compound; symmetry; method; remark; result; experiment
KCrTi2O6; C2/m; r2SCAN+U; -; density 3.70 g/cm³; -
AgZn2BS4; I-42m; r2SCANh; -; energy of formation -0.70 eV per atom; -
RbAuO2; Cmcm; r²SCAN; -; electronic permittivity by r2SCAN 3.35; -
Na2ZnGeO4; Pc; r²SCAN; -; volume 13.2 Å³ per atom; volume 13.26 Å³/atom (diffraction)
CrS (chromium(II) sulfide); R3m; r²SCAN; -; volume 16.9 Å³ per atom; CrS (P63/mmc): volume 14.81 Å³/atom (diffraction)
alpha-lithium gallate; R-3m; G0W0 with the Bethe-Salpeter equation (from r2SCAN); -; "energy of the lowest direct exciton by G0W0 and the Bethe-Salpeter equation 6.65 eV; calculated binding energy of the exciton that the optical gap counts 0.44 eV"; -
SrP2O6; C2; r²SCAN; -; energy of formation -2.69 eV per atom; SrP2O6 (phase not stated): formation enthalpy -587.5 kcal/mol (derived from vapour pressure data, Knudsen effusion)
Na2Mn3F12; R-3; r2SCAN+U; the magnetic order is undecided; net moment 0.65 μB per atom; -
Mn(SO4)F; C2/c; r²SCAN; -; volume 12.3 Å³ per atom; -
PdGeO3; Pmma; r2SCAN+rVV10; -; "density 6.09 g/cm³; energy above competing phases 174 meV/atom; cohesive energy 4.62 eV/atom"; -
NiFeSiO4; Imma; r2SCAN+U; -; "density 5.06 g/cm³; energy above competing phases 23 meV/atom"; -
Rb2LiTlF6; Fm-3m; HSE06; -; energy of formation -2.54 eV per atom; -